Calculated properties

| crystal | space group | case | functional | remark | result | experiment |
|---|---|---|---|---|---|---|
| Ag8NdZn4(112) surface | No. 139 | - | r²SCAN | - | electron work function 3.93 eV | - |
| Bi2MgTiO6 | R3 | - | r²SCANh | without LO-TO splitting | maximum zone-center phonon frequency (no LO-TO splitting) 721 cm-1 | - |
| KNaGeO$_{3}$ | Pna2$_{1}$ | - | r²SCAN | - | a-axis lattice thermal conductivity at 300 K (r2SCAN, phonon BTE) 1.57 W/(m K); r2SCAN lattice thermal conductivity κ$_{L}$ in the b direction at 300 K from the phonon Boltzmann equation 1.38 W/(m K); κ$_{L}$,c(300 K) from DFT (r2SCAN) + phonon BTE 1.66 W/(m K); r2SCAN BTE mean free path Λ$_{50}$ at 50% thermal conductivity accumulation at 300 K 9.5 nm; Tr(κ$_{L}$)/3 of the isotopically pure material at 300 K (BTE, r2SCAN functional) 1.55 W/(m K); four-phonon contribution to the total scattering rate of heat-carrying phonons at 300 K (BTE, r2SCAN) 16.0 % | - |
| barium copper arsenide BaCu$_{2}$As$_{2}$ | I4/mmm | - | r²SCAN | - | resistivity ρ at 300 K 49.7 uOhm cm | - |
| B20 RhGe | P213 | - | r²SCAN | - | compression modulus 97 GPa | - |
| wurtzite zinc sulfide | P6$_{3}$mc | - | r²SCAN+rVV10 | - | cell volume per atom 19.4 A^3/atom | volume = 19.81 Å³/atom (diffraction) |
| Th-Hg compound ThHg$_{6}$ | P4/mmm | (112) facet | r²SCAN | - | electron work function 3.87 eV | - |
| Sr5In2Bi6 | Pbam | - | r²SCAN, for the best-conducting or the mean polarisation | above a zero of ε1 at 0.45 eV that is too damped to count | lowest plasmon energy (best-conducting or mean polarization) 11.21 eV | - |